DFT results

According to DFT-PBEsol, tetragonal NiCu2Ag (space group P4/mmm) has a density of 9.824 g/cm³, a mean distance to the nearest neighbour of 2.586 Å, a lattice constant a of 3.712 Å, a lattice constant c of 3.602 Å and a mean distance from the Ag site to its 12 nearest neighbours of 2.599 Å. According to DFT (r2SCAN), tetragonal TiWAl6 (space group P4/mmm) has a volume of 15 Å³ per atom. Experimentally, unstrained Ag (P63/mmc) has a volume of 17.81 Å³/atom (diffraction). According to GFN1-xTB (tight binding), hcp silver (space group P63/mmc) (ε_biax = -0.5% in the (0001) plane) has a volume of 19 Å³ per atom. As measured, BaO (Fm-3m) has a shear modulus of 35.55 GPa (rock salt, single crystal, 298 K, Hill average from single-crystal constants, ultrasonic pulse), a C11 of 126 GPa, a C12 of 48.1 GPa (single crystal, 293 K, ultrasonic) and a C44 of 34 GPa (NaCl structure). According to DFT-PBEsol, rock-salt barium oxide has a shear modulus (Hill average) of 38.46 GPa, a Young's modulus (Hill average) of 99.09 GPa, an elastic constant C11 of 137.8 GPa, an elastic constant C12 of 48.04 GPa and an elastic constant C44 of 34.68 GPa. At the DFT (r2SCAN) level, zinc-blende boron arsenide (uniaxially strained by +0.8% along [001]) shows an energy relative to the unstrained cell of 0.623 meV/atom and a uniaxial stress, positive in tension of 2.126 GPa. At the DFT-PBEsol level, cubic beryllium molybdate (space group F-43m) shows an elastic Debye temperature of 419.9 K. According to GLLB-SC, tetragonal PbHCl (space group P4/nmm) (constrained to the PbFCl lattice) has a hole mass (harmonic mean over directions) of 0.534 m_e. At the DFT-PBEsol level, cubic ZrIn3N4 (space group Pm-3m) shows a density of states within about 0.4 eV of the Fermi level of 0.254 states/eV per atom, a highest zone-centre vibration of the computed cell of 459.2 cm⁻¹ and an energy of mixing from ZrN and InN in the Fm-3m structure of 154.6 meV/atom. According to DFT (r2SCAN), tetragonal TiTaW2 (space group P4/mmm) has an elastic Debye temperature of 274.3 K. At the PET-OMAD-S (machine-learned potential) level, trigonal Be2ZnCu3 (space group P-3m1) shows a shear modulus (Hill average) of 53.90 GPa, a Young's modulus (Hill average) of 142.7 GPa, a highest zone-centre vibration of the computed cell of 405.8 cm⁻¹, an energy of mixing from BeCu and ZnCu in the Pm-3m structure of 46.76 meV/atom, a Poisson's ratio (Hill average) of 0.323 and a longitudinal speed of sound in a polycrystal of 5.353 km/s. At the PET-OMAD-S (machine-learned potential) level, GeSi3 (space group P3m1) shows a volume of 21 Å³ per atom. According to HSE06@PBE, trigonal SnCdZnTe3 (space group P3m1) has a calculated band gap of 0.9 eV.